Calculated properties

According to PET-OMat-S (machine-learned potential), Cu4AgCl5 (space group Immm) has an atomic volume of 18 Å3/atom. At the PBEsol level, RhPtO4 (space group Cmmm) shows an atomic volume of 11 Å3/atom. According to MACE-MPA-0 (machine-learned potential), HfTiV2O8 (space group P2) has an atomic volume of 12 Å3/atom. Measurements on Ta2O5 (Pmmm) find a volume of 12.73 Å³/atom (diffraction). According to PET-OMat-S+D3(BJ) (machine-learned potential), B-tantalum pentoxide (space group C2/c) has an atomic volume of 12 Å3/atom. At the SCAN level, CoPt3Si8 (space group R-3m) shows an atomic volume of 15 Å3/atom. According to PET-OMat-S (machine-learned potential), GeSiO4 (space group P-4m2) (under 5 GPa pressure) has an atomic volume of 11 Å3/atom. At the WC level, HfSnO4 (space group Cmmm) (at 2.5 GPa) shows an atomic volume of 12 Å3/atom. At the MACE-MPA-0 (machine-learned potential) level, Fe2CoPd (space group P4/mmm) shows an atomic volume of 13 Å3/atom. In experiments on unstrained SiO2 (P3121), the volume is 12.58 Å³/atom (diffraction). According to BKS (force field), alpha-quartz silica (space group P3121) (biaxially strained by +2% in the (0001) plane) has an atomic volume of 13 Å3/atom. According to PET-OMat-S (machine-learned potential), IrPdNi2Si2Ge2 (space group Pm) (+0.75% biaxial strain in the (001) plane) has an atomic volume of 14 Å3/atom. According to PBE+U, Eu4CoSn (space group F-43m) has an atomic volume of 32 Å3/atom. At the PBEsol level, WCrO6 (space group P21) shows an atomic volume of 13 Å3/atom. At the GFN1-xTB (tight binding) level, Co3PdSi4 (space group R3) (under 16 GPa pressure) shows an atomic volume of 11 Å3/atom. When Re (P63/mmc) is measured, the volume is 14.71 Å³/atom (diffraction). According to r2SCAN, hexagonal close-packed rhenium has an atomic volume of 15 Å3/atom. According to PBE+D3(BJ), Bi3Te2Se (space group P-3m1) has an atomic volume of 32 Å3/atom. Measurements on SnSe (Fm-3m) find a volume of 27.27 Å³/atom (diffraction). According to rev-vdW-DF2, rock salt tin selenide (remark: doubtful) has an atomic volume of 27 Å3/atom.